1. Hg3Ni2Se2F6 (P-3m1, trigonal): r2SCAN atomic volume 18.3 A^3/atom
2. ThSe3 (thorium triselenide) (P21/m, monoclinic): r2SCAN+rVV10 atomic volume 29.1 A^3/atom
3. Ca2C6P (R-3m, rhombohedral): r2SCAN+rVV10 atomic volume 13.7 A^3/atom
4. CuAuSn2 (P-3m1): PBEsol atomic volume 20.3 A^3/atom
5. Cr2TeO6 (P21212): r2SCAN+U atomic volume 10.4 A^3/atom [observed: Cr2TeO6 (P42/mnm): volume 10.35 Å³/atom (diffraction)]
6. CrRuAs (P-62m): PBE atomic volume 14.7 A^3/atom
7. K2Ag (P6/mmm, hexagonal): PBE atomic volume 40.0 A^3/atom
8. LaGd(NH2)6 (R-3): r2SCAN+rVV10 atomic volume 9.6 A^3/atom
9. FeSbO3 (C2/c): r2SCAN atomic volume 15.2 A^3/atom
10. Cs4Fe3F13 (P2/m, monoclinic): r2SCAN+U atomic volume 17.8 A^3/atom
11. HfO2 (P63/mmc): r2SCAN atomic volume 26.7 A^3/atom [observed: HfO2 (P21/c): volume 11.53 Å³/atom (diffraction)]
12. ZrCoAs (Pnma): r2SCAN atomic volume 15.0 A^3/atom
13. Ba2Pd4GaSn (P21/m, monoclinic): r2SCAN+rVV10 atomic volume 22.4 A^3/atom
14. NiV3S6 (P-1, triclinic): r2SCAN atomic volume 16.7 A^3/atom
15. Cu4TiS4 (I-42m, tetragonal): r2SCAN atomic volume 17.2 A^3/atom
16. Li4GaCr3O8 (P2/m, monoclinic): r2SCAN+U atomic volume 8.8 A^3/atom